- SrIn₂Se₄ in Cccm, #66, at a temperature of 300 K: r2SCAN+rVV10 κ_ph 1.8 W/(m K), κ_L (isotopically pure) 1.8 W/(m K), lattice thermal conductivity at a grain size of 100 nm 1.3 W/(m K), phonon thermal diffusivity 1.3 mm²/s, volumetric specific heat at constant volume 1.37 MJ/(m³ K), anharmonic linewidth/frequency (heat-capacity-weighted, %) 1.9
- InHfTaO₆ in P3̄1c, #163, at a temperature of 300 K: r²SCAN κ_ph 8.1 W/(m K), κ_L (isotopically pure) 8.1 W/(m K), lattice thermal conductivity at a grain size of 100 nm 4.6 W/(m K), phonon thermal diffusivity 3.2 mm²/s, volumetric specific heat at constant volume 2.56 MJ/(m³ K), anharmonic linewidth/frequency (heat-capacity-weighted, %) 2.0
- Zn5Se4S in P3m1, at 300 K: r²SCAN κ_ph 13 W/(m K), κ_L (isotopically pure) 14 W/(m K), lattice thermal conductivity at a grain size of 100 nm 5.6 W/(m K), phonon thermal diffusivity 7.5 mm²/s, volumetric specific heat at constant volume 1.76 MJ/(m³ K), anharmonic linewidth/frequency (heat-capacity-weighted, %) 1.3
- wurtzite-stannite Cu₂CdSiSe₄, at a temperature of 300 K: r²SCAN phononic part of the thermal conductivity for heat flow along the crystallographic a axis 3.1 W/(m K), κ_ph ∥ b 2.2 W/(m K), κ_lat (c axis) 3.2 W/(m K)
- copper thiogallate (CuGaS₂) in Pmn2₁, #31, at a temperature of 300 K: r²SCAN phononic part of the thermal conductivity for heat flow along the crystallographic a axis 5.9 W/(m K), κ_ph ∥ b 5.5 W/(m K), κ_lat (c axis) 5.0 W/(m K) [measured: CuGaS2 (I-42d): thermal conductivity 9.3 W/(m K) (295 K)]
- SrSi₇N₁₀ in Pc, #7, at a temperature of 300 K: r²SCAN phononic part of the thermal conductivity for heat flow along the crystallographic a axis 3.4 W/(m K), κ_ph ∥ b 3.5 W/(m K), κ_lat (c axis) 4.5 W/(m K)
- V₃MoS₈ in Cm, #8, at a temperature of 600 K: r2SCAN+rVV10 (remark: metallic, and in good metals electrons carry most of the heat; the lattice part leaves out scattering by electrons, so may be too high) κ_ph 16 W/(m K), κ_L (isotopically pure) 16 W/(m K), lattice thermal conductivity at a grain size of 100 nm 11 W/(m K), phonon thermal diffusivity 7.1 mm²/s, volumetric specific heat at constant volume 2.26 MJ/(m³ K), anharmonic linewidth/frequency (heat-capacity-weighted, %) 1.0
- Y₂PdO₄ in Pbca, #61, at a temperature of 600 K: r²SCAN κ_ph 4.1 W/(m K), κ_L (isotopically pure) 4.2 W/(m K), lattice thermal conductivity at a grain size of 100 nm 3.6 W/(m K), phonon thermal diffusivity 1.4 mm²/s, volumetric specific heat at constant volume 2.97 MJ/(m³ K), anharmonic linewidth/frequency (heat-capacity-weighted, %) 4.3
- cesium metaniobate (CsNbO₃) in P2₁/c, #14, at a temperature of 300 K: r²SCAN phononic part of the thermal conductivity for heat flow along the crystallographic a axis 1.4 W/(m K), κ_ph ∥ b 0.56 W/(m K), κ_lat (c axis) 0.52 W/(m K)
- YCuZnP₂ in P3m1, #156, at a temperature of 300 K: r²SCAN κ_ph 5.8 W/(m K), κ_L (isotopically pure) 5.9 W/(m K), lattice thermal conductivity at a grain size of 100 nm 3.9 W/(m K), phonon thermal diffusivity 2.7 mm²/s, volumetric specific heat at constant volume 2.15 MJ/(m³ K), anharmonic linewidth/frequency (heat-capacity-weighted, %) 1.6
- KCeSe₄ in P4/nbm, #125, at a temperature of 300 K: r2SCAN+rVV10 phononic part of the thermal conductivity for heat flow along the crystallographic a axis 2.6 W/(m K), κ_ph ∥ b 2.6 W/(m K), κ_lat (c axis) 0.85 W/(m K)
- Cr(PO₄)F in C2/c, #15, at a temperature of 300 K: r2SCAN+U κ_ph 7.1 W/(m K), κ_L (isotopically pure) 7.1 W/(m K), lattice thermal conductivity at a grain size of 100 nm 5.6 W/(m K), phonon thermal diffusivity 3.0 mm²/s, volumetric specific heat at constant volume 2.38 MJ/(m³ K), anharmonic linewidth/frequency (heat-capacity-weighted, %) 1.6
- YAlTeO6 in P-31c, at 300 K: r²SCAN phononic part of the thermal conductivity for heat flow along the crystallographic a axis 13 W/(m K), κ_ph ∥ b 13 W/(m K), κ_lat (c axis) 9.9 W/(m K)
- CaPo in Fm-3m, at 600 K: r2SCAN+rVV10 κ_ph 4.0 W/(m K), κ_L (isotopically pure) 4.0 W/(m K), lattice thermal conductivity at a grain size of 100 nm 2.7 W/(m K), phonon thermal diffusivity 3.4 mm²/s, volumetric specific heat at constant volume 1.20 MJ/(m³ K), anharmonic linewidth/frequency (heat-capacity-weighted, %) 4.5
- Cu₂SiS₃ in Fdd2, #43, at a temperature of 300 K: r²SCAN κ_ph 4.1 W/(m K), κ_L (isotopically pure) 4.1 W/(m K), lattice thermal conductivity at a grain size of 100 nm 1.8 W/(m K), phonon thermal diffusivity 2.0 mm²/s, volumetric specific heat at constant volume 2.07 MJ/(m³ K), anharmonic linewidth/frequency (heat-capacity-weighted, %) 3.9 [measured: Cu2SiS3 (high-temperature modification): thermal conductivity 2.3 W/(m K) (sample with excess S)]
- Ba₂MnO₄ in I4/mmm, #139, at a temperature of 300 K: r2SCAN+U phononic part of the thermal conductivity for heat flow along the crystallographic a axis 7.4 W/(m K), κ_ph ∥ b 7.4 W/(m K), κ_lat (c axis) 2.9 W/(m K)
- ZnMnInS₄ in Imma, #74, at a temperature of 300 K: r²SCAN (remark: metallic, and in good metals electrons carry most of the heat; the lattice part leaves out scattering by electrons, so may be too high) κ_ph 4.9 W/(m K), κ_L (isotopically pure) 4.9 W/(m K), lattice thermal conductivity at a grain size of 100 nm 2.6 W/(m K), phonon thermal diffusivity 2.6 mm²/s, volumetric specific heat at constant volume 1.90 MJ/(m³ K), anharmonic linewidth/frequency (heat-capacity-weighted, %) 2.8
- brownmillerite-type La₂Co₂O₅, at a temperature of 300 K: r2SCAN+U κ_ph 2.4 W/(m K), κ_L (isotopically pure) 2.4 W/(m K), lattice thermal conductivity at a grain size of 100 nm 1.9 W/(m K), phonon thermal diffusivity 0.93 mm²/s, volumetric specific heat at constant volume 2.53 MJ/(m³ K), anharmonic linewidth/frequency (heat-capacity-weighted, %) 3.9
- vanadium(IV) oxide (VO₂) in C2/c, #15, at a temperature of 600 K: r2SCAN+U phononic part of the thermal conductivity for heat flow along the crystallographic a axis 8.0 W/(m K), κ_ph ∥ b 5.9 W/(m K), κ_lat (c axis) 7.1 W/(m K)
- Gd₃AlCrS₇ in P1, #1, at a temperature of 300 K: r²SCAN phononic part of the thermal conductivity for heat flow along the crystallographic a axis 1.5 W/(m K), κ_ph ∥ b 1.1 W/(m K), κ_lat (c axis) 1.1 W/(m K)
- CaSb4Te7 in P-3m1, at 300 K: r2SCAN+rVV10 κ_ph 1.4 W/(m K), κ_L (isotopically pure) 1.4 W/(m K), lattice thermal conductivity at a grain size of 100 nm 1.2 W/(m K), phonon thermal diffusivity 1.2 mm²/s, volumetric specific heat at constant volume 1.23 MJ/(m³ K), anharmonic linewidth/frequency (heat-capacity-weighted, %) 2.5
- Al2Se3 in P3m1, at 300 K: r2SCAN+rVV10 phononic part of the thermal conductivity for heat flow along the crystallographic a axis 11 W/(m K), κ_ph ∥ b 11 W/(m K), κ_lat (c axis) 1.6 W/(m K)
- SrZnCl4 in I41/a, at 300 K: r2SCAN+rVV10 κ_ph 1.5 W/(m K), κ_L (isotopically pure) 1.5 W/(m K), lattice thermal conductivity at a grain size of 100 nm 1.2 W/(m K), phonon thermal diffusivity 0.94 mm²/s, volumetric specific heat at constant volume 1.57 MJ/(m³ K), anharmonic linewidth/frequency (heat-capacity-weighted, %) 3.7
- Na₃SnSi₃O₉F in C2/m, #12, at a temperature of 600 K: r²SCAN phononic part of the thermal conductivity for heat flow along the crystallographic a axis 1.7 W/(m K), κ_ph ∥ b 1.6 W/(m K), κ_lat (c axis) 1.8 W/(m K)
- Zn2(SeO3)F2 in Pnma, at 600 K: r²SCAN κ_ph 1.9 W/(m K), κ_L (isotopically pure) 1.9 W/(m K), lattice thermal conductivity at a grain size of 100 nm 1.7 W/(m K), phonon thermal diffusivity 0.60 mm²/s, volumetric specific heat at constant volume 3.24 MJ/(m³ K), anharmonic linewidth/frequency (heat-capacity-weighted, %) 6.9
- Ca₂TaMoO₆ in P2₁/c, #14, at a temperature of 300 K: r2SCAN+U phononic part of the thermal conductivity for heat flow along the crystallographic a axis 6.5 W/(m K), κ_ph ∥ b 6.1 W/(m K), κ_lat (c axis) 6.5 W/(m K)
- Sc3O2F5 in Pnma, at 300 K: r²SCAN κ_ph 4.4 W/(m K), κ_L (isotopically pure) 4.5 W/(m K), lattice thermal conductivity at a grain size of 100 nm 3.8 W/(m K), phonon thermal diffusivity 1.4 mm²/s, volumetric specific heat at constant volume 3.09 MJ/(m³ K), anharmonic linewidth/frequency (heat-capacity-weighted, %) 2.2
- Mg₂CrN₃ in Cmc2₁, #36, at a temperature of 300 K: r²SCAN κ_ph 27 W/(m K), κ_L (isotopically pure) 27 W/(m K), lattice thermal conductivity at a grain size of 100 nm 14 W/(m K), phonon thermal diffusivity 11 mm²/s, volumetric specific heat at constant volume 2.51 MJ/(m³ K), anharmonic linewidth/frequency (heat-capacity-weighted, %) 1.1
- double perovskite La₂NiPtO₆, at a temperature of 600 K: r2SCAN+U κ_ph 2.5 W/(m K), κ_L (isotopically pure) 2.5 W/(m K), lattice thermal conductivity at a grain size of 100 nm 2.0 W/(m K), phonon thermal diffusivity 0.79 mm²/s, volumetric specific heat at constant volume 3.13 MJ/(m³ K), anharmonic linewidth/frequency (heat-capacity-weighted, %) 5.6
- ZnZrNb₂O₈ in P2, #3, at a temperature of 300 K: r²SCAN phononic part of the thermal conductivity for heat flow along the crystallographic a axis 3.4 W/(m K), κ_ph ∥ b 2.1 W/(m K), κ_lat (c axis) 4.4 W/(m K)
- ZnCoON in P4/nmm, #129, at a temperature of 600 K: r²SCAN phononic part of the thermal conductivity for heat flow along the crystallographic a axis 10 W/(m K), κ_ph ∥ b 10 W/(m K), κ_lat (c axis) 5.9 W/(m K)
- BaBe₂Si₂O₇ in Pmn2₁, #31, at a temperature of 600 K: r²SCAN κ_ph 3.3 W/(m K), κ_L (isotopically pure) 3.3 W/(m K), lattice thermal conductivity at a grain size of 100 nm 2.8 W/(m K), phonon thermal diffusivity 1.0 mm²/s, volumetric specific heat at constant volume 3.17 MJ/(m³ K), anharmonic linewidth/frequency (heat-capacity-weighted, %) 2.4